At the PBE+D3(BJ) level, BiSbSe3 [No. 160] shows a stiffness matrix element C44 of 29.93 GPa, a maximum zone-centre phonon frequency ω_max of the modelled cell of 193.4 cm⁻¹ and a Poisson's ratio (Hill) of 0.241. At the MACE-MPA-0 (machine-learned potential) level, ordered Si1.5Ge0.5C [No. 119] shows a stiffness matrix element C44 of 69.61 GPa, a Poisson's ratio (Hill) of 0.302, a hardness (Vickers, empirical estimate) of 9.898 GPa, a polycrystalline longitudinal sound velocity of 7.842 km/s, a transverse wave speed c_T in a polycrystalline solid of 4.175 km/s and a Debye temperature (elastic) of 586.0 K. According to SevenNet-0 (machine-learned potential), Si3Ge2Sn [No. 156] has a stiffness matrix element C44 of 22.37 GPa. According to r²SCAN, ordered Cs0.5Li0.5Cl [No. 129] has a stiffness matrix element C44 of 3.75 GPa and a Poisson's ratio (Hill) of 0.323. According to GGA-PBEsol, ordered In0.5Ga0.5ScO3 [No. 146] has a stiffness matrix element C44 of 73.28 GPa, a maximum zone-centre phonon frequency ω_max of the modelled cell of 634.0 cm⁻¹, an E_mix (ref. InGa3O6 and InSc3O6, both R3) of 20.89 meV per atom, a Poisson's ratio (Hill) of 0.324, a polycrystalline longitudinal sound velocity of 7.258 km/s and a transverse wave speed c_T in a polycrystalline solid of 3.704 km/s. According to PET-MAD-S 1.6 (machine-learned potential), MoGeSi [I4mm] has a stiffness matrix element C44 of 174.9 GPa. At the PET-OMat-S (machine-learned potential) level, PbCdTe2 [No. 166] shows a stiffness matrix element C44 of 16.43 GPa. According to PET-OMat-S (machine-learned potential), PdNi2 [No. 164] has a stiffness matrix element C44 of 71.10 GPa. According to SevenNet-0 (machine-learned potential), AgCuCl2 [P3m1] has a stiffness matrix element C44 of 5.39 GPa, a Poisson's ratio (Hill) of 0.422, a polycrystalline longitudinal sound velocity of 3.446 km/s, a transverse wave speed c_T in a polycrystalline solid of 1.268 km/s and a Debye temperature (elastic) of 150.6 K. At the SevenNet-l3i5 (machine-learned potential) level, ordered InGa0.5Al0.5O3 [No. 146] shows a stiffness matrix element C44 of 70.21 GPa, a maximum zone-centre phonon frequency ω_max of the modelled cell of 638.3 cm⁻¹, an E_mix (ref. In3AlO6 and Ga3AlO6, both R3) of 4.639 meV per atom, a Poisson's ratio (Hill) of 0.313, a polycrystalline longitudinal sound velocity of 6.732 km/s and a transverse wave speed c_T in a polycrystalline solid of 3.514 km/s. According to SevenNet-0 (machine-learned potential), Fe3CoPdNi [No. 99] has a stiffness matrix element C44 of 74.03 GPa. According to PET-OMAD-S (machine-learned potential), ordered Sn0.3Ge0.3Si0.4 [No. 160] has a stiffness matrix element C44 of 24.60 GPa, a Poisson's ratio (Hill) of 0.292 and a hardness (Vickers, empirical estimate) of 4.474 GPa. At the MACE-MPA-0 (machine-learned potential) level, Ge5Si3C2 [R3m] shows a stiffness matrix element C44 of 29.64 GPa, a Poisson's ratio (Hill) of 0.312, a hardness (Vickers, empirical estimate) of 5.059 GPa, a polycrystalline longitudinal sound velocity of 5.261 km/s, a transverse wave speed c_T in a polycrystalline solid of 2.752 km/s and a Debye temperature (elastic) of 351.7 K. According to SevenNet-0 (machine-learned potential), CoCuAl2 [No. 123] has a stiffness matrix element C44 of 38.36 GPa. At the PET-OMat-S (machine-learned potential) level, Mg2SnSiN4 [I-4] shows a stiffness matrix element C44 of 118.0 GPa. According to MACE-MPA-0+D3(BJ) (machine-learned potential), ordered Hf0.5Zr0.5Si0.5Ge0.5O4 [No. 119] has a stiffness matrix element C44 of 84.24 GPa, a maximum zone-centre phonon frequency ω_max of the modelled cell of 938.2 cm⁻¹, an E_mix (ref. HfZrSi2O8 and HfZrGe2O8, both I-4m2) of 4.374 meV per atom, a Poisson's ratio (Hill) of 0.316, a polycrystalline longitudinal sound velocity of 7.360 km/s and a transverse wave speed c_T in a polycrystalline solid of 3.814 km/s. According to GGA-PBEsol, ferroelectric LiTaO3 [R3c] has a stiffness matrix element C44 of 90.93 GPa, a Poisson's ratio (Hill) of 0.229, a polycrystalline longitudinal sound velocity of 5.810 km/s, a transverse wave speed c_T in a polycrystalline solid of 3.444 km/s and a Debye temperature (elastic) of 518.4 K. Measurements on it find a C44 of 94 GPa (single crystal, 298 K), a Poisson's ratio of 0.207 (trigonal, 298 K, Hill average of single-crystal elastic constants), a longitudinal speed of sound of 6.19 km/s (acoustic velocity for backward Brillouin scattering), a transverse speed of sound of 3.514 km/s (trigonal, 298 K, Hill average of single-crystal elastic constants) and a Debye temperature of 452 K (single crystal, diffraction). At the SevenNet-0 (machine-learned potential) level, rhombohedral perovskite LAO shows a stiffness matrix element C44 of 85.32 GPa, a Poisson's ratio (Hill) of 0.345, a polycrystalline longitudinal sound velocity of 6.299 km/s, a transverse wave speed c_T in a polycrystalline solid of 3.067 km/s and a Debye temperature (elastic) of 459.3 K. Experiment gives LaAlO3 (R-3c) a C44 of 121 GPa (Brillouin scattering and ultrasound). According to MACE-MPA-0 (machine-learned potential), Ni3Zn2Ga [No. 123] has a stiffness matrix element C44 of 100.0 GPa, a Poisson's ratio (Hill) of 0.365, a polycrystalline longitudinal sound velocity of 4.877 km/s, a transverse wave speed c_T in a polycrystalline solid of 2.248 km/s and a Debye temperature (elastic) of 327.3 K. At the SevenNet-0 (machine-learned potential) level, FeCoNi [No. 107] (remark: doubtful: it relaxed to a cell whose proportions differ from the given one's by over 8%) shows a stiffness matrix element C44 of 65.47 GPa, a Poisson's ratio (Hill) of 0.200, a polycrystalline longitudinal sound velocity of 3.608 km/s, a transverse wave speed c_T in a polycrystalline solid of 2.209 km/s and a Debye temperature (elastic) of 327.5 K. Experiment gives FeCoNi (Fm-3m) a Poisson's ratio of 0.35 (polycrystal). According to GGA-PBEsol, MgHgSeTe [R3m] has a stiffness matrix element C44 of 10.62 GPa, a Poisson's ratio (Hill) of 0.364, a polycrystalline longitudinal sound velocity of 3.206 km/s, a transverse wave speed c_T in a polycrystalline solid of 1.481 km/s and a Debye temperature (elastic) of 158.4 K. According to SevenNet-0+D3(BJ) (machine-learned potential), ordered InSe0.5S0.5 [No. 160] has a stiffness matrix element C44 of 4.91 GPa. According to PET-OMat-S (machine-learned potential), In2GaSb3 [No. 119] has a stiffness matrix element C44 of 26.61 GPa, a Poisson's ratio (Hill) of 0.277, a hardness (Vickers, empirical estimate) of 2.932 GPa, a polycrystalline longitudinal sound velocity of 3.428 km/s, a transverse wave speed c_T in a polycrystalline solid of 1.903 km/s and a Debye temperature (elastic) of 194.2 K. At the PBE+D3(BJ) level, BiSbTe2Se [No. 160] shows a stiffness matrix element C44 of 34.84 GPa, a maximum zone-centre phonon frequency ω_max of the modelled cell of 171.3 cm⁻¹, an E_mix (ref. BiSbTe3 and BiSbSe3, both R3m) of 5.097 meV per atom and a Poisson's ratio (Hill) of 0.243.